First-principles data

Measurements on unstrained BaTiO3 (tetragonal, P4mm) find a band gap of 3.2 eV (approximate). rev-vdW-DF2+U gives BaTiO$_3$ (barium titanate) (No. 194) (on the lattice of BaMnO3) a calculated bandgap energy of 1.56 eV.
PBE+D3(BJ) predicts that SnPtS$_3$Se (No. 156) (-2.4% biaxial strain in the (0001) plane, other dimensions held) (remark: without LO-TO splitting) has an ω$_{max}$(Γ) of 344 1/cm.
GFN1-xTB (tight binding) predicts that In$_7$N$_2$P$_3$As$_2$ (No. 8) has a Hill-averaged shear modulus G$_H$ of 17.41 GPa and a VRH Young's modulus of 47.31 GPa.
Measurements on SnO2 (rutile, P42/mnm) find a band gap of 3.5 eV. PBEsol predicts that anatase-type tin dioxide (No. 141) (remark: doubtful: the pseudopotential, basis or grid may have caused an error) has a calculated bandgap energy of 0.91 eV.
r2SCAN gives SnAs$_2$Se$_4$ (No. 119) a density of electronic states g(E) within roughly 0.2 eV on either side of the Fermi level of 0.246 states/eV per atom.
LAK gives HfGeSi2O8 (Immm) a hole eff. mass (directional harmonic avg.) of 1.562 m_e, a Hill-averaged shear modulus G$_H$ of 143.8 GPa, a VRH Young's modulus of 365.5 GPa, a Poisson's ratio (Voigt–Reuss–Hill average) of 0.271 and a longitudinal sound velocity v$_l$ (polycrystalline) of 8.487 km/s.
PET-OMAD-S (machine-learned potential) predicts that In5AlN6 (R3) (-3.6% biaxial strain in the (0001) plane) has a cell volume per atom of 13.9 Å³/atom.
HSE06 predicts that BaSrDyTaO$_6$ (No. 216) has a net magnetic moment μ of 0.50 Bohr magnetons per atom.
PBE gives CoCO3 (R-3c) a calculated bandgap energy of 0.51 eV.
As measured, YNbO4 (C2/c) at ambient pressure has a volume of 12.36 Å³/atom (diffraction). PET-MAD-S 1.6 (machine-learned potential) predicts that YNbO4 (P-4m2) (at 2 GPa) has a cell volume per atom of 11.3 Å³/atom.
PET-MAD-S 1.6+D3(BJ) (machine-learned potential) predicts that ScInN2 (C2/m) (+1% biaxial strain in the (001) plane) has a strain energy of 2.697 meV/atom and a ⟨σ$_∥$⟩ (tension positive) of 3.553 GPa.
PBEsol predicts that a sheet of LuTaS2Se2 (remark: doubtful: it includes the strain energy of another functional's geometry) has a ΔH$_f$ of -1.21 eV per atom.